DFT results

* Fe3La2Si6Y (space group C2/m): HSE06 hybrid DFT DOS within ~0.4 eV of E_F 0.545 states/eV per atom
* cubic niobium carbide: HSE06 hybrid DFT DOS within ~0.4 eV of E_F 0.282 states/eV per atom
* AsBiPSbSc4 (space group P2/m): GGA-PBEsol DOS within ~0.4 eV of E_F 0.323 states/eV per atom, Hill shear modulus 41.46 GPa, isotropic Young's modulus in the Voigt–Reuss–Hill (VRH) scheme 106.5 GPa, maximum zone-centre phonon frequency ω_max of the modelled cell 302.1 cm⁻¹, energy of mixing ΔE_mix (reference states: Sc4PAsSb2 and Sc4PAsBi2, both in space group P2/m) -1.454 meV per atom, Voigt-Reuss-Hill Poisson ratio ν_VRH 0.285
* TaNb5N6 (space group R32): DFT-LDA DOS within ~0.4 eV of E_F 0.153 states/eV per atom
* CaCd2LaSi2 (space group Imm2): rVV10 DOS within ~0.4 eV of E_F 0.510 states/eV per atom
* Nb6Mn4AgPd (space group I4/mmm): r2SCAN meta-GGA DOS within ~0.4 eV of E_F 0.636 states/eV per atom, maximum zone-centre phonon frequency ω_max of the modelled cell 301.9 cm⁻¹, energy of mixing ΔE_mix (reference states: Nb3Mn2Pd and Nb3Mn2Ag, both in space group P4/mmm) 3.634 meV per atom
* BiCuS4Ti (space group Imma), keeping the CuBiHfS4 lattice: GGA-PBEsol DOS within ~0.4 eV of E_F 0.189 states/eV per atom
* Mg4IrMn (space group I422): LAK DOS within ~0.4 eV of E_F 0.485 states/eV per atom, spin polarisation of the electronic states near the Fermi level -33.81 %, highest spin magnetic moment among all atomic sites 4.047 μB
* C6Hf2Ta3W (space group P-3m1): HISS+SOC DOS within ~0.4 eV of E_F 0.236 states/eV per atom
* Ga3InPd4Sn4 (space group P-43m): GGA-PBEsol DOS within ~0.4 eV of E_F 0.363 states/eV per atom, maximum zone-centre phonon frequency ω_max of the modelled cell 192.5 cm⁻¹, energy of mixing ΔE_mix (reference states: PdInSn and PdGaSn, both in space group F-43m) 6.300 meV per atom
* Al2NiRu2 (space group I4mm): GGA-PBEsol DOS within ~0.4 eV of E_F 1.087 states/eV per atom
* At3BrN4Sn4 (space group Fmm2): vdW-DF2 DOS within ~0.4 eV of E_F 0.164 states/eV per atom
* La2Zn2AlGa (space group Cm): HSE06 hybrid DFT DOS within ~0.4 eV of E_F 0.425 states/eV per atom, Hill shear modulus 43.97 GPa, isotropic Young's modulus in the Voigt–Reuss–Hill (VRH) scheme 104.9 GPa, maximum zone-centre phonon frequency ω_max of the modelled cell 265.6 cm⁻¹, Voigt-Reuss-Hill Poisson ratio ν_VRH 0.193, speed of sound (longitudinal, polycrystalline) 4.362 km/s
* Ag3BaPb (space group Fmm2): r2SCAN+SOC DOS within ~0.4 eV of E_F 0.411 states/eV per atom
* niobium monoboride (NbB) (space group P21/m): rev-vdW-DF2 DOS within ~0.4 eV of E_F 0.246 states/eV per atom
* MgSi2SrZn2 (space group C2/m): GGA-PBEsol DOS within ~0.4 eV of E_F 0.217 states/eV per atom
* Al4AuPt (space group P4/mmm): r2SCAN meta-GGA (remark: doubtful) DOS within ~0.4 eV of E_F 0.371 states/eV per atom
* Bi2CaZr (space group C2/m): GGA-PBEsol DOS within ~0.4 eV of E_F 0.341 states/eV per atom
* Al3Ni2 (space group I4/mmm): mBEEF DOS within ~0.4 eV of E_F 0.255 states/eV per atom
* NbWRu6Si4 (space group I4/mmm): rev-vdW-DF2 DOS within ~0.4 eV of E_F 0.515 states/eV per atom
* NbW (space group P21/m): r2SCAN+SOC DOS within ~0.4 eV of E_F 0.707 states/eV per atom
* Au4Cr (space group C2/m): PBEsol+SOC DOS within ~0.4 eV of E_F 0.493 states/eV per atom, highest spin magnetic moment among all atomic sites 3.417 μB, maximum absolute local orbital moment 0.027 μB [observed: Au4Cr (Au4X structure, I4/m): ordered moment 3.2 μB (for Cr, literature magnetic measurement)]
* C3HfN3Nb5 (space group P3m1): GGA-PBEsol DOS within ~0.4 eV of E_F 0.334 states/eV per atom, Hill shear modulus 180.8 GPa, isotropic Young's modulus in the Voigt–Reuss–Hill (VRH) scheme 453.9 GPa, elastic tensor component C11 569.8 GPa, elastic tensor component C12 179.1 GPa, elastic tensor component C13 170.1 GPa
* Al2Co3Mn (space group P4/mmm): TASK DOS within ~0.4 eV of E_F 0.638 states/eV per atom, spin polarisation of the electronic states near the Fermi level -20.26 %, highest spin magnetic moment among all atomic sites 3.529 μB
* Ni5AuSn6 (space group R-3), at 4 GPa: HSE06 hybrid DFT DOS within ~0.4 eV of E_F 0.350 states/eV per atom
* NbS4W (space group P2/m): DFT-LDA DOS within ~0.4 eV of E_F 0.461 states/eV per atom
* Al3NbNiRh (space group I4/mmm): r2SCAN+rVV10 DOS within ~0.4 eV of E_F 0.493 states/eV per atom, energy of mixing ΔE_mix (reference states: NbNi2Al3 and NbRh2Al3, both in space group P4/mmm) 33.83 meV per atom
* GeSn3V4Zr4 (space group I4mm): HSE12s DOS within ~0.4 eV of E_F 0.357 states/eV per atom, energy of mixing ΔE_mix (reference states: ZrVSn and ZrVGe, both in space group P4/nmm) 8.313 meV per atom
* Pt4S3Se5 (space group P3m1), +1% equibiaxial strain in (0001): rVV10 DOS within ~0.4 eV of E_F 0.272 states/eV per atom, E(ε) − E(0) 2.197 meV per atom, average in-plane stress (tensile positive) 1.638 GPa
* Pt5S3Se5Te2 (space group P3m1), -2% equibiaxial strain in (0001): r2SCAN-L DOS within ~0.4 eV of E_F 0.226 states/eV per atom
* AlAsB3Sb3 (space group Pm): r2SCAN+SOC DOS within ~0.4 eV of E_F 0.079 states/eV per atom
* Al4Co6TiZr (space group I4/mmm): GGA-PBEsol DOS within ~0.4 eV of E_F 0.649 states/eV per atom, spin polarisation of the electronic states near the Fermi level 6.70 %, Hill shear modulus 77.60 GPa, isotropic Young's modulus in the Voigt–Reuss–Hill (VRH) scheme 204.0 GPa, maximum zone-centre phonon frequency ω_max of the modelled cell 398.0 cm⁻¹, highest spin magnetic moment among all atomic sites 0.432 μB